DFT results

- ordered Hf₂.₅Ti₂.₅Ge₃ in Amm2, no. 38, neutral Va_Ge center (site 3 of 4), 32-atom cell, from the pure elements: SG4 (remark: doubtful: it includes the strain energy of another functional's geometry) defect formation energy 4.51 eV
- Ga1 N4 P1 Zn2(100) surface in I4̄, no. 82, 11.1 Å film: vdW-DF2 (remark: doubtful: it includes the strain energy of another functional's geometry) E_surf 2.59 J/m²
- Ba1 Se3(001) surface in Cmcm, no. 63, 5.8 Å film: vdW-DF3-opt1 calculated bandgap 0.83 eV [measured: bulk Ba1 Se3 (P-421m): band gap = 1.6 eV (powder, optical absorption edge)]
- Al1 Pd2 Sc1 Sr1(100) surface in I4̄m2, no. 119, 4.3 Å film: HSE12s+SOC workfunction 2.93 eV
- La2Pd2In in P4/mbm, neutral Pd-on-In antisite, 30-atom cell, from the pure elements: r2SCAN defect formation energy 0.50 eV
- Zr5Sb3S in P-31m: r2SCAN DOS within ~0.4 eV of E_F 0.527 states/eV per atom
- Hg2SiS4 in I-42m: HSEsol calculated direct gap E_g,dir 2.274 eV
- Mo4 S2 Se5 Te1 in Pm, no. 6, neutral Te_Mo center (next to 2 S, 3 Se and 1 Te), 24-atom cell, from the pure elements: vdW-DF3-opt2 (remark: doubtful: it includes the strain energy of another functional's geometry) defect formation energy 5.22 eV